Calculated properties

| Compound | Case | Method | Theoretical smallest direct gap [eV] | experimental value |
|---|---|---|---|---|
| w-BN | +0.75% biaxial strain in the (0001) plane | HSE06@PBE | 9.869 | BN (hexagonal (layered), P63/mmc): smallest direct gap 6.42 eV (film, 300 K, photocurrent excitation spectroscopy) |